Calculated properties

amorphous multicomponent oxide with In, Ga and Zn cations in a mole ratio of 4:2:3, O atom (neighbours Zn at 2.02 Å (which has 4 O), Zn at 2.05 Å (4 O), Zn at 2.11 Å (4 O), In at 2.13 Å (5 O); 2.62 Å from the defect) at an O vacancy (charge 0; the missing O was bonded to 2 In, 1 Ga and 1 Zn; nearest metals In at 1.7 Å, Zn at 1.9 Å, In at 2.5 Å, Ga at 2.6 Å and Zn at 3.5 Å), broadened by 1 eV, energy scale aligned to the experimental peak of ZnO by LAK with a full core hole on r2SCAN geometries (remark: not checked against measurements; a learned potential made the glass; it may ionize in a larger cell) => oxygen K-edge photoabsorption cross section at peak 1 of 3 1.08 Mb, oxygen K-edge photoabsorption cross section at peak 2 of 3 0.67 Mb, O K-edge NEXAFS cross section at the 3rd of 3 maxima 0.44 Mb
amorphous multicomponent oxide with In, Ga and Zn cations in a mole ratio of 2:3:1, Ga atom (with a share of the trapped electrons; neighbours O at 1.89, 1.93 and 1.98 Å; nearest metal Ga at 2.59 Å; 1.46 Å from the defect) at an O vacancy (charge 0; the missing O was bonded to 1 In and 2 Ga; nearest metals Ga at 1.5 Å, Ga at 1.5 Å, In at 2.3 Å, Ga at 2.7 Å and Ga at 3.5 Å) by r2SCAN ΔSCF (remark: not checked against measurements; a learned potential made the glass) => Ga 2p core-level shift (CLS) from the mean Ga binding energy in the pristine film -0.11 eV
OSG (SiCOH) with a Si-CH₂-Si to Si-O-Si ratio of 1:3 (Si₃₂C₁₆O₄₈H₃₂ cell), one H2 molecule, passing through a ring of 7 Si and 7 O at one periodic cell's bottleneck, centred 2.48 Å from the nearest atom of the undisturbed structure, closest contact 2.25 Å between H of the gas and O of the glass by r2SCAN on r2SCAN+rVV10 geometries (remark: not checked against measurements; the glass is a bond-switching model) => permeation barrier (highest point on the lowest-barrier path through the glass, relative to the free gas) 0.20 eV, energy barrier for diffusion along the easiest path through the glass (highest point minus lowest-energy site) 0.24 eV
gaseous SiBr3N(CH3)2 by PBE0-D3(BJ) => shortest carbon-hydrogen distance 1.090 Å, r_max(C–H) 1.10 Å, C-N internuclear distance 1.45 Å, Si-N internuclear distance 1.69 Å, shortest silicon-bromine distance 2.200 Å, r_max(Si–Br) 2.22 Å
asymmetric 43.2° grain boundary (5 -8 4)/(-10 -2 1) (Σ35) in L12 Al3Lu by LAK + Landauer transport (remark: the same calculation in r2SCAN missed its lab check on pure metals' clean boundaries; a form of nearly equal energy has another resistance) => ASR (area-specific resistance) 1.88 fΩ m², average electron reflection coefficient, incident from the (5 8̄ 4) grain 50.7 %, average electron reflection coefficient, incident from the (1̄0 2̄ 1) grain 52.5 %, G/A (Landauer) 0.2739 ×10¹⁵ S/m²
low-cristobalite SiO₂(101) with 4.9 single silanol groups per square nanometre, reaction Hf-O-H* + SiH(NMe2)3 → Hf-O-SiH(NMe2)2* + HNMe2 (next cycle's ligand exchange; following O-H* + HfCl4 → O-HfCl3* + HCl and then O-HfCl3* + H2O → O-HfCl2(OH)* + HCl and then O-HfCl2(OH)* + H2O → O-HfCl(OH)2* + HCl and then O-HfCl(OH)2* + H2O → O-Hf(OH)3* + HCl; the grafted Hf is bonded to one O and one OH of the surface), 1.63 nm² surface cell by rev-vdW-DF2//r2SCAN+rVV10 (remark: r2SCAN+rVV10 missed its lab check on barriers) => transition-state energy relative to the adsorbed state 0.61 eV, relative energy of the transition state (zero = separated reactants) -0.42 eV, reverse barrier height with respect to the products in their adsorbed state 1.12 eV, overall energy barrier including desorption (largest rise from any state to a later one) 0.61 eV
Si₂/Ru(0001) adsorption system by rev-vdW-DF2 (remark: an adsorbate's atoms are at most weakly bonded to each other) => Bader net charge Q_ads 0.76 e, work function change upon adsorption at one adsorbate per 1.02 nm² -0.10 eV, highest adsorbate normal-mode frequency (harmonic approximation) 305 cm-1
activated complex of the bimolecular gas-phase abstraction in which MoOF₄ and SiCl₃ react to form MoOF₃ and SiCl₃F, doublet reaction channel by ωB97X-D3(BJ) => length of the Mo-F bond being cleaved 1.88 Å, bond order (Mayer) of the Mo–F bond undergoing cleavage 0.74, length of the developing silicon–fluorine bond 2.56 Å, Mayer bond order of the incipient Si···F bond 0.11
polar orthorhombic (Pca21) HfO₂, (011) film, -2% biaxial strain, homogeneous switching with exchange of the polar and spacer layers by LDA (remark: the same calculation in r2SCAN+rVV10 missed its lab check; real films switch at far lower fields) => homogeneous-switching coercive field from the path's steepest slope, forward 17.7 MV/cm, intrinsic coercive field from max. dE/dP along the path, backward switching 17.6 MV/cm
Rh (Fm-3m), (111) surface by RPBE//rev-vdW-DF2 (remark: not checked against measurements) => WF 4.97 eV [experiment: work function = 5.46 eV (single crystal, (111) face, recommended value from a review of measurements)]
iridium diphosphide (P2₁/c) by rev-vdW-DF2 => nearest-neighbour Ir-Ir distance 2.873 Å, closest Ir-P contact 2.334 Å, nearest-neighbour P-P distance 2.237 Å
Ni(CH2CHCH2)Cp adsorbed on Ni-terminated δ-Ni2Si(100) (axes b < a < c) by r2SCAN+rVV10//rev-vdW-DF2 (remark: the same calculation in rev-vdW-DF2 missed its lab check) => formation energy (against Ni(CH2CHCH2)Cp(g)) -3.56 eV, formation energy referenced to solid Ni and gas-phase CH₄ and H₂ 7.34 eV
reduced-density amorphous InGaZnO₄ (ρ = 5.24 g cm⁻³), O atom (bonded to 2 In and 1 Ga at 1.82 to 2.14 Å), pristine structure from quench run 7 by r2SCAN with semicore states (remark: such values missed their lab check; a learned potential made the glass) => ¹⁷O NMR quadrupolar coupling parameter C_Q 5.87 MHz
N on O's site in amorphous Ga2O3, at an O site originally bonded to Ga at 1.82 Å, Ga at 1.91 Å, Ga at 1.95 Å by r²SCAN (remark: a learned potential made the glass; not checked against measurements, and a related check on crystals missed; a single hole may be bound too weakly; one site in one model) => defect correlation energy U_eff 0.69 eV
Si(100)-(2×1), with one H on each dimer atom, (2,4-dimethylpentadienyl)(ethylcyclopentadienyl)ruthenium adsorbed, 1.18 nm² cell by r2SCAN+rVV10 (remark: crowded by its periodic images) => minimum Ru(molecule)–H(surface) distance 2.92 Å
the aqueous equilibrium C6H10NO6⁺ ⇌ C6H9NO6 + H⁺, ligand, in any protonation state: nitrilotriacetate by ωB97M-V/C-PCM//B3LYP-D4 with no outer waters and a literature proton hydration energy (remark: the same calculation in ωB97M-V/SMD missed its lab check) => pK_a at 25 °C -0.7
a-Al₂O₃ slab with 7.2 surface OH per nm², reaction OH* + pyrrole → NC4H4* + H2O, at a gas pressure of 10 Pa, in a 1.11 nm² simulation cell by transition-state theory on optB88-vdW//r2SCAN+rVV10 (remark: r2SCAN+rVV10 missed its lab check on sticking probabilities; one patch of a glass that a learned potential made; other bonds change too; the slab has a lower form) => common logarithm of the rate coefficient for the reverse process (per second) at 250 °C 12.4, log10 of the probability of reaction per gas-surface collision at 250 °C -10.4
SiBrCl₃(ads) → SiBrCl₂(ads) + Cl(ads) on Si-terminated tetragonal WSi₂(112) by RPBE//rev-vdW-DF2 (remark: not checked against measurements) => energy of reaction with all species adsorbed separately -1.46 eV
HfZrO4 (Pc), Cu on Hf's site, polar orthorhombic phase, Hf and Zr in alternate (001) planes, charge +2, spin 3/2, about C1 symmetry by DD-PBE0 on HSE06 geometries (remark: a lower, rearranged state exists) => total copper spin population 0.00 electrons, total hafnium spin population -0.04 electrons, total oxygen spin population 3.09 electrons, total zirconium spin population -0.05 electrons
zinc-blende gallium monoarsenide, Mg substituting for Ga, charge -1, atom: Ga with 4 As at 2.42 to 2.47 Å, 4.0 Å from the defect by r²SCAN => net Bader charge on Ga in the ground state 0.67 e, Δq_Bader(Ga) relative to the pristine bulk 0.00 e
gas-phase dissociation Zr(MeCp)2Me⁻ → Zr(MeCp)Me⁻ + MeCp by ωB97M-V//ωB97X-D3(BJ) (remark: not checked against measurements; a ground state's spin is unsure) => reaction energy for dissociation at 0 K 4.61 eV
gas-phase reaction Fe(Me-amd)3 → Fe(Me-amd)2 + Me-amd, Me-amd: N,N'-dimethylacetamidinato by a collision-limit estimate on ωB97M-V//PBE0-D3(BJ) (remark: not checked against measurements; a ground state's spin is unsure) => common logarithm of an upper bound on the high-pressure-limit rate constant in s⁻¹ at 200 °C 0.5, common logarithm of an upper bound on the high-pressure-limit rate constant in s⁻¹ at 300 °C 3.9, common logarithm of an upper bound on the high-pressure-limit rate constant in s⁻¹ at 400 °C 6.3
Y-doped polar orthorhombic ZrO₂ (Pca2₁) with Y on 6.25% of cation sites and charge-compensating vacancies on 1.56% of O sites, +2% biaxially strained (001) film, disorder represented by a single Zr₃₀Y₂O₆₃ SQS, concerted polarization flip via Pbcm as the oxygens pass between cations from one side of their plane to the other by r²SCAN (remark: the same calculation in r2SCAN+rVV10 missed its lab check; real films switch at far lower fields) => homogeneous-switching coercive field from the path's steepest slope, forward 15.7 MV/cm, intrinsic coercive field from max. dE/dP along the path, backward switching 15.1 MV/cm
4H-carborundum, C-on-Si antisite defect paired with a Si vacancy, 4H polytype, charge -2, spin 1, on the hexagonal site of Si and the quasi-cubic site of Si, about C1 symmetry, nucleus: Si with 4 C at 1.83 to 1.93 Å, 3.53 Å from the atom with the most spin by DD-PBE0 on HSE06 geometries => Voronoi spin population of the atom 0.008 electrons